PBE+D3 gives AlP3N4 in P-6m2 a D(E) averaged from about 0.2 eV below to about 0.2 eV above E_F of 0.257 states/eV per atom.

DFT-LDA predicts that TiMoN2 in Pmm2, #25 (+2% biaxial strain in the (100) plane) (remark: doubtful) has a D(E) averaged from about 0.2 eV below to about 0.2 eV above E_F of 0.106 states/eV per atom.

GGA-PBE predicts that CoNiGe in P3m1 has a ρ_calc of 8.957 g/cm^3, a mean nearest-neighbour distance of 2.389 angstrom, a cell parameter a of 4.012 angstrom, a unit-cell parameter c of 5.060 angstrom and a mean distance between the Co site and its first-shell neighbors of 2.579 angstrom.

PBEsol+D3(BJ) predicts that Ga6P4SbAs in Cm has an orientationally averaged effective hole mass (harmonic average) of 0.150 mₑ.

LAK predicts that SnAl2 in I4/mmm, #139 (on the lattice of GaAl2) has a D(E) averaged from about 0.2 eV below to about 0.2 eV above E_F of 0.386 states/eV per atom.

GGA-PBEsol gives Ni2Cu5 in C2/m (-2% biaxial strain in the (001) plane) a D(E) averaged from about 0.2 eV below to about 0.2 eV above E_F of 0.590 states/eV per atom.

Measurements on BN (hexagonal (layered), P63/mmc) find a smallest direct gap of 6.42 eV (film, 300 K, photocurrent excitation spectroscopy). GW (G0W0 from PBE) predicts that boron nitride in Fmm2, #42 (+1.5% biaxial strain in the (010) plane) has a theoretical lowest direct band-gap energy E_dir of 6.064 eV.

r²SCAN predicts that Pt2HgTe3 in P-3m1, #164 has a heat of formation of -0.41 eV atom⁻¹.

GGA-PBEsol predicts that ZrGeO4 in P-4m2 has an average electron effective mass of 0.24 mₑ.

DFT-LDA gives NbTi2VS8 in P2/m, #10 a D(E) averaged from about 0.4 eV below to about 0.4 eV above E_F of 0.500 states/eV per atom, a spin polarization near the Fermi level of 20.25 % and a largest local spin magnetic moment μ_spin of 0.680 μB.

vdW-DF gives TiTaO4 in Pmn2_1, #31 a net magnetization of 0.12 Bohr magnetons per atom.

GGA-PBE gives MgZnO2 in Ima2, #46 a relative energy E_rel (reference: P-4m2 ordering) of 1.023 meV/atom.

PBE+D3(BJ) gives PAsO4 in Pnma, #62 (-2.4% biaxial strain in the (001) plane) (remark: without LO-TO splitting) an ω_max(Γ) of 1204 cm-1.

B3LYP predicts that LiCr3O8 in Pnnm, #58 (spins ferromagnetic) has a largest local spin magnetic moment μ_spin of 2.758 μB.

PET-OMat-S (machine-learned potential) predicts that PtPdSi4 in R-3m has a G_VRH of 30.13 GPa, a Young's modulus E in the Hill approximation of 84.30 GPa, a single-crystal elastic constant C11 of 223.4 GPa, a single-crystal elastic constant C12 of 148.2 GPa, a single-crystal elastic constant C13 of 92.20 GPa and a single-crystal elastic constant C33 of 171.6 GPa.

GGA-PBE predicts that YSc4InN6 in Cm, #8 has an orientationally averaged effective hole mass (harmonic average) of 0.631 mₑ.

PET-OMAD-S+D3(BJ) (machine-learned potential) predicts that InGaPAs in P3m1, #156 has a volume of 23.4 Å³ per atom.

PBE+D3(BJ) gives a freestanding sheet of Bi2Sb4Se6Te3 (-1.2% biaxial strain in its plane) a theoretical lowest direct band-gap energy E_dir of 1.101 eV.

GGA-PBE gives Pb3ZrNb2O9 in P4mm (+0.8% uniaxial strain along [001]) a D(E) averaged from about 0.4 eV below to about 0.4 eV above E_F of 0.294 states/eV per atom.

GGA-PBE predicts that Pt2GeSi in P2_1/c, #14 has a heat of formation of -0.57 eV atom⁻¹.

r²SCAN gives Ba2ZrTiO6 in P4/mmm, #123 (+1% uniaxial strain along [001]) (remark: doubtful) an orientationally averaged effective hole mass (harmonic average) of 1.274 mₑ.

Measurements on ZnO (P63mc) find a highest zone-centre phonon of 551.7 cm⁻¹ (single crystal, 10 K, inelastic neutron scattering). GGA-PBE predicts that zincblende zinc(II) oxide (remark: without LO-TO splitting) has an ω_max(Γ) of 356 cm-1.

SevenNet-0 (machine-learned potential) gives Cs2Pb2Br3I3 in Cmmm, #65 a G_VRH of 6.18 GPa, a Young's modulus E in the Hill approximation of 16.63 GPa, a polycrystalline Poisson's ratio ν (Hill average) of 0.345, a longitudinal wave velocity of the polycrystalline aggregate of 2.411 km s⁻¹, a polycrystalline transverse sound velocity of 1.172 km s⁻¹ and a θ_D from the mean sound velocity of 107.9 K.

In the lab, NiFe (P4/mmm) shows a volume of 11.49 Å³/atom (diffraction). GGA-PBEsol gives L10 NiFe in P4/mmm, #123 a volume of 10.7 Å³ per atom.

PET-MAD-S 1.6 (machine-learned potential) gives Nb2CuAl in Pmmm, #47 (+1% biaxial strain in the (001) plane) (remark: without LO-TO splitting) an ω_max(Γ) of 339 cm-1.

GGA-PBE gives Li8WO6 in R-3, #148 (-1.5% biaxial strain in the (0001) plane) (remark: doubtful) a D(E) averaged from about 0.4 eV below to about 0.4 eV above E_F of 0.439 states/eV per atom.

r²SCAN gives Ca2SrP2O8 in R-3m, #166 (+1.2% uniaxial strain along [0001]) (remark: doubtful) an orientationally averaged effective hole mass (harmonic average) of 1.979 mₑ.

PET-MAD-S 1.6+D3(BJ) (machine-learned potential) gives LaOBiS2 in P4/nmm, #129 (-0.75% uniaxial strain along [110]) an E(ε) − E(0) of 0.612 meV/atom and a σ (uniaxial, tension positive) of -1.154 GPa.

GGA-PBEsol gives InAlO3 in P6_3/mmc, #194 (-0.75% biaxial strain in the (0001) plane) a volume of 10.9 Å³ per atom.

In experiments on Co2MnGa (L21, Fm-3m) at ambient pressure, the ordered moment is 3 μB (for Mn). GGA-PBE gives Heusler Co2MnGa (at 8 GPa) a D(E) averaged from about 0.2 eV below to about 0.2 eV above E_F of 0.537 states/eV per atom, a mean magnitude of the group velocity on the Fermi surface of 2.087 10⁵ m/s, a spin polarization near the Fermi level of 75.41 % and a largest local spin magnetic moment μ_spin of 2.591 μB.

Experimentally, Al2O3 (C2/m) at ambient pressure has a volume of 9.37 Å³/atom (diffraction). PET-OMAD-S+D3(BJ) (machine-learned potential) predicts that theta-aluminium oxide (at 5 GPa) has a volume of 9.0 Å³ per atom.

HSEsol gives W2SeTe3 in P-6m2, #187 (P3m1 order with 15% unlike pairs) (remark: doubtful: it includes the strain energy of another functional's geometry) a ΔE relative to the P3m1 ordered structure (20% unlike pairs) of 2.290 meV/atom.